DFT results

## tetragonal HfO8SiZn4 (space group I-4)
HSE06@PBE results
theoretical maximum gap around the Fermi energy: 4.285 eV
theoretical gap between the highest occupied and lowest unoccupied levels: 4.285 eV

## SnGe2Si3N8 (space group Pm)
PBE0@PBE results
theoretical maximum gap around the Fermi energy: 4.728 eV
theoretical gap between the highest occupied and lowest unoccupied levels: 4.728 eV

## orthorhombic ClFPb (space group Pmmn), under -2% of biaxial strain in the (100) plane
HSEsol results
theoretical maximum gap around the Fermi energy: 4.421 eV
theoretical gap between the highest occupied and lowest unoccupied levels: 4.421 eV
observed: unstrained ClFPb (P4/nmm): band gap = 5.2 eV (single crystal, reflection spectroscopy)

## rhombohedral Ge2N4Sn (space group R3m), Ga-for-Ge substitution (4-fold site), 1 in 8
DFT-PBEsol results
theoretical maximum gap around the Fermi energy: 1.274 eV
theoretical gap between the highest occupied and lowest unoccupied levels: 0.000 eV

## wurtzite CdTe (space group P63mc), Mn-for-Cd substitution, under +1.6% of biaxial strain in the (0001) plane, 5.56% Mn
PW91 results
theoretical maximum gap around the Fermi energy: 0.769 eV
theoretical gap between the highest occupied and lowest unoccupied levels: 0.769 eV
observed: CdTe (P63mc): band gap = 1.47 eV (film, UV-Vis absorption)

## orthorhombic O3SiZn (space group Imm2), neutral Zn vacancy, 30-atom cell
DFT-PBEsol results
theoretical maximum gap around the Fermi energy: 2.867 eV
theoretical gap between the highest occupied and lowest unoccupied levels: 0.000 eV

## SnSSe (space group P3m1)
PBEsol+D3(BJ) results
theoretical maximum gap around the Fermi energy: 0.582 eV
theoretical gap between the highest occupied and lowest unoccupied levels: 0.582 eV
observed: SnSSe (alloy, P-3m1): band gap = 1.59 eV (nanostructure, diffuse reflectance)

## rhombohedral AlLuO3 (space group R3c)
DFT-PBEsol results
theoretical maximum gap around the Fermi energy: 5.115 eV
theoretical gap between the highest occupied and lowest unoccupied levels: 5.115 eV